[PBEsol] LaCaPS [R-3m]: lowest zone-center optical phonon frequency (negative if imaginary) = 68.20 cm-1
[PBEsol] ErCuO3 [R-3c] (remark: not the ground state): calculated density = 8.905 g/cm3, mean nearest-neighbour distance = 1.987 Å, unit-cell parameter a = 5.400 Å, c lattice constant = 12.35 Å, average nearest-neighbor distance at the 3-coordinate Er site = 2.218 Å
[HSE06] RePd5 [Cmmm], +2.4% biaxial strain in the (001) plane: calculated energy gap = 0.00 eV
[r2SCAN+D3(BJ)-ATM] Sc2CuGa3 [P3m1]: mean atomic volume = 17.0 Å³ per atom
[r2SCAN] Ga6AlP6As [R3m], pressurized to 2 GPa: mean atomic volume = 20.2 Å³ per atom
[PET-OMat-S (machine-learned potential)] PdNi3Ge2 [P4mm]: mean atomic volume = 13.2 Å³ per atom
[rev-vdW-DF2] In5Ga3Te4Se4 [P3m1]: mean atomic volume = 31.0 Å³ per atom
[PBEsol+DMFT] YPd2Zn [Pmma]: max. long-lived d moment (PM state) = 0.012 μ_B, highest instantaneous on-site magnetic moment of the d electrons = 0.638 μ_B, quasiparticle mass renormalisation = 1.003
[r2SCAN] W2RhAl3 [R-3m]: calculated density = 10.64 g/cm3, mean nearest-neighbour distance = 2.520 Å, unit-cell parameter a = 5.066 Å, c lattice constant = 11.62 Å, average nearest-neighbor distance at the 6-coordinate Rh site = 2.426 Å
[r2SCAN] La3Ru2Ge3 [C2/m], (010) biaxial strain, ε = +1%: unit-cell parameter a = 16.47 Å, cell parameter along the b axis = 4.482 Å, c lattice constant = 5.307 Å, calculated density = 7.230 g/cm3, mean nearest-neighbour distance = 2.726 Å, shortest Ge–X distance (X in the first shell) = 2.411 Å
[r2SCAN] Ni2In3 [P-3m1]: mean atomic volume = 17.6 Å³ per atom; vs experiment: volume = 17.65 Å³/atom (diffraction)
[PBEsol] A-type Gd2O3, (11-20) biaxial strain, ε = +1.6%: mean atomic volume = 14.1 Å³ per atom; vs experiment: unstrained Gd2O3 (Ia-3): volume = 15.70 Å³/atom (diffraction)